Simulation summary

| Compound | Symmetry | System | Functional | Remark | Result | experimental value |
|---|---|---|---|---|---|---|
| ordered PbZr0.5Ti0.5O3 | Cm | - | GGA-PBEsol | - | heat of formation -2.45 eV atom⁻¹ | - |
| TaMn3B4O12 | R32 | - | PBE+U | - | volume per atom 10.5 Å3/atom | - |
| PbMgSeTe | P3m1 | at 4.5 GPa | GGA-PBEsol | - | volumetric strain -11.14 % | - |
| BaNbAsO6 | P312 | - | GGA-PBE | - | volume per atom 15.1 Å3/atom | - |
| manganese monoselenide | Fm-3m | - | SevenNet-l3i5 (machine-learned potential) | not the ground state; without LO-TO splitting | highest phonon wavenumber at q = 0 (without LO–TO splitting) 160 1/cm | - |
| boron nitride | P-6m2 | (0001) plane strained biaxially by +1.5% | rev-vdW-DF2 | - | calculated direct band gap 4.287 eV | BN (hexagonal (layered), P63/mmc): smallest direct gap 6.42 eV (film, 300 K, photocurrent excitation spectroscopy) |
| cotunnite-type calcium difluoride | - | - | GGA-PBEsol | - | volume per atom 12.2 Å3/atom | CaF2 (Fm-3m): volume 13.59 Å³/atom (diffraction) |
| MgO | Fm-3m | -2.4% uniaxial strain along [111], other dimensions held | PBE+D3(BJ) | - | ΔE vs. the undeformed cell 6.281 meV atom⁻¹; uniaxial stress σ (positive in tension) -8.707 GPa | - |
| NiCu intermetallic | P-3m1 | - | GGA-PBEsol | - | heat of formation 0.03 eV atom⁻¹ | - |
| AuBiAsBr | R3m | - | HSE06@PBE | - | calculated bandgap 0.92 eV | - |
| MnFePtNi9 | Amm2 | +1.5% uniaxial strain along [100] | GGA-PBEsol | - | volume per atom 11.1 Å3/atom | - |
| MoSeTe | - | two-dimensional (2D) nanosheet, in-plane strain: +2.4%, biaxial | LDA | doubtful | CBM depth below vacuum 4.64 eV | - |